Computed values

2H delafossite copper(I) gallium oxide; PBE; atomic volume 11.4 A^3/atom; vs experimental value: CuGaO2 (R-3m): volume 11.32 Å³/atom (diffraction)
orthorhombic SrPbBiTaO6 [Amm2], Amm2-ordered, unlike-pair fraction 0%; PBEsol; atomic volume 16.5 A^3/atom
La2ScAlO6 [P4/mmm], at 7.5 GPa; PBEsol; atomic volume 11.4 A^3/atom
high-pressure rhombohedral KO3Cl; MACE-MPA-0 (machine-learned potential) (remark: doubtful: it relaxed to a cell whose proportions differ from the given one's by over 8%); atomic volume 18.9 A^3/atom; vs experimental value: KO3Cl (P21/m): volume 17.05 Å³/atom (diffraction)
Fe4GeSi3 [R3], +1% biaxial strain in the (0001) plane; PBE; atomic volume 11.7 A^3/atom
orthorhombic SiGe [Pmma]; PBE; atomic volume 21.9 A^3/atom
Sb4P3I3 [Pm], at 2 GPa; WC; atomic volume 27.5 A^3/atom
orthorhombic Ga7P3Sb4 [Imm2]; PBEsol+D3(BJ); atomic volume 24.4 A^3/atom
monoclinic W2As3 [C2/m], uniaxial [100] strain of +0.8%; PET-OMat-S (machine-learned potential); atomic volume 17.8 A^3/atom
trigonal HgZnS2 [P3m1], under biaxial strain of +1% in the (11-20) plane; r2SCAN; atomic volume 22.9 A^3/atom
rhombohedral VTaC2 [R-3m], under biaxial strain of -0.5% in the (0001) plane; PBE; atomic volume 10.1 A^3/atom
L12 NiAu3 [Pm-3m]; PBEsol; atomic volume 15.4 A^3/atom
tetragonal Hf4CrN5 [I4/m], under biaxial strain of -2% in the (001) plane; PBEsol; atomic volume 10.5 A^3/atom
β-manganese(IV) oxide [P42/mnm], under biaxial strain of -0.5% in the (100) plane; PBEsol; atomic volume 9.1 A^3/atom; vs experimental value: unstrained MnO2 (P42/mnm): volume 9.25 Å³/atom (diffraction)
klockmannite CuSe [P63/mmc]; revPBE; atomic volume 21.6 A^3/atom; vs experimental value: volume 19.31 Å³/atom (diffraction)
orthorhombic LuGaPAs [Pmm2], under biaxial strain of -0.8% in the (010) plane; PBE; atomic volume 26.5 A^3/atom
hexagonal ZrRuC [P-62m], under biaxial strain of -2.4% in the (11-20) plane; PET-OMat-S (machine-learned potential); atomic volume 12.4 A^3/atom
Pt2Mo-type VNi2 [Immm]; PET-OMat-S (machine-learned potential); atomic volume 11.4 A^3/atom; vs experimental value: volume 11.57 Å³/atom (diffraction)
ZnB2ZrO6 [R-3]; PBE; atomic volume 10.3 A^3/atom
trigonal Pb2SbCl [P3m1]; PBE; atomic volume 37.7 A^3/atom
cubic AgPb3 [Pm-3m]; PET-MAD-S 1.6 (machine-learned potential); atomic volume 28.0 A^3/atom
trigonal MgZn3O4 [P3m1]; PET-MAD-S 1.6 (machine-learned potential); atomic volume 11.8 A^3/atom
trigonal RhRu2Ag [P3m1]; PW91; atomic volume 14.8 A^3/atom
tetragonal K3ZnH5 [I4/mcm], under biaxial strain of -0.75% in the (001) plane; PBEsol; atomic volume 16.3 A^3/atom; vs experimental value: unstrained K3ZnH5 (I4/mcm): volume 17.83 Å³/atom (diffraction)
hexagonal molybdenum(IV) telluride; rev-vdW-DF2; atomic volume 25.6 A^3/atom; vs experimental value: volume 24.96 Å³/atom (diffraction)
trigonal TiWC [P3m1]; PBE; atomic volume 12.6 A^3/atom
rhombohedral ScVC2 [R-3m], under biaxial strain of +1.5% in the (0001) plane; PET-MAD-S 1.6 (machine-learned potential); atomic volume 10.7 A^3/atom
monoclinic hafnium zirconate [Pc]; PBEsol; atomic volume 11.1 A^3/atom
hexagonal mercury(II) telluride [P63mc]; PET-OMat-S (machine-learned potential); atomic volume 37.0 A^3/atom; vs experimental value: HgTe (F-43m): volume 33.50 Å³/atom (diffraction)
GaB2As3 [P3m1]; LDA; atomic volume 16.1 A^3/atom
trigonal ZnMnSeS [P3m1]; MACE-MPA-0 (machine-learned potential); atomic volume 23.1 A^3/atom
orthorhombic CuAlAsBr [I212121]; PBE; atomic volume 25.8 A^3/atom